We ran SevenNet-0 (machine-learned potential) on La4InSnGe4 (space group P4/m) (remark: without LO-TO splitting) and found that its top optical phonon is 182 cm-1.

When ZnNi2O4 (space group Fd-3m) (biaxially strained by +2% in the (111) plane) is calculated with vdW-DF2, the net moment is 0.3 μB/atom.

We ran GFN1-xTB (tight binding) on GaAlP2 (space group R3m) and found that its bulk modulus is 69 GPa.

We ran HSE06@PBE on In4Al2P5As (space group Pm) and found that its computed smallest direct gap is 1.485 eV.

We ran PBE+SOC on Pb2Zn2SSe3 (space group Pm) and found that its hole mass (harmonic mean over directions) is 0.295 m_e.

When HfSiO4 (space group Fmmm) is calculated with GGA-PBEsol, the mean electron mass is 0.78 m_e.

We ran GGA-PBEsol on InAlAsSb (space group Pm) (using the InGaAsSb cell parameters) and found that its computed band gap is 0.0 eV.

We ran RPBE on C15 HfV2 (space group Fd-3m) and found that its density of states at the Fermi level is 2.696 states/eV per atom.

We ran GGA-PBE on LaScO3 (space group P-3m1) (remark: doubtful: it includes the strain energy of another functional's geometry) and found that its energy of formation is -3.3 eV/atom.

When AlAsO4 (space group P3221) is calculated with PBE0@PBE, the computed band gap is 6.8 eV.

We ran HSE06@PBE on jadeite (NaAlSi2O6) (space group C2/c) (+1.5% biaxial strain in the (001) plane, other dimensions held) and found that its computed band gap is 7.2 eV.

We ran GGA-PBE on VOS (space group Cmmm) (P = 8 GPa) and found that its lattice constant a is 6.413 Å, its lattice constant b is 8.253 Å, its lattice constant c is 2.880 Å, its density is 4.314 g/cm³, its mean distance to the nearest neighbour is 2.045 Å and its mean distance from the V site to its first shell of neighbours is 1.926 Å.

We ran DFT-LDA on Ga2CS (space group P3m1) (+3% biaxial strain in the (0001) plane) and found that its volume is 16 Å³/atom.

We ran r²SCAN on Sn2HfZrO6 (space group P4mm) and found that its volume is 14 Å³/atom.

When chalcopyrite LiGaTe2 (space group I-42d) is calculated with GGA-PBEsol, the computed smallest direct gap is 1.740 eV. When it is measured, the band gap is 2.31 eV (chalcopyrite).

When SiC (space group P-6m2) is calculated with GGA-PBEsol, the volume is 9 Å³/atom. In the lab, SiC (24-layer polytype, R3m) shows a volume of 10.37 Å³/atom (diffraction).

We ran GGA-PBE on γ-KNO3 (+3% strain along the [1-100] axis, no transverse cell relaxation) and found that its energy relative to the unstrained cell is 0.924 meV/atom and its uniaxial stress, positive in tension is 0.981 GPa.

When V2SSe2 (space group P-3m1) is calculated with LDA (VWN), the net moment is 0.8 μB/atom.

When AlBP2 (space group P-6m2) is calculated with DFT-LDA, the density of states within about 0.4 eV of the Fermi level is 0.316 states/eV per atom.

When Sn2Mo2SSe7 (space group P3m1) (biaxially strained by +1.6% in the (11-20) plane) is calculated with rev-vdW-DF2, the volume is 23 Å³/atom.

When SrSc2TiO6 (space group P4/mmm) is calculated with GGA-PBEsol (remark: doubtful: the gap is so narrow that the bands may be inverted), the hole mass (harmonic mean over directions) is 0.707 m_e.

When Ta2TiVB4 (space group P2/m) is calculated with GGA-PBE, the density of states within about 0.2 eV of the Fermi level is 0.266 states/eV per atom.

When MgCd3S2Te2 (space group P3m1) (on the lattice of MgZn3S2Te2) is calculated with GGA-PBE, the computed band gap is 0.4 eV.

We ran PBE+D3 on PbCd2Te3 (space group P3m1) and found that its energy of formation is -0.3 eV/atom.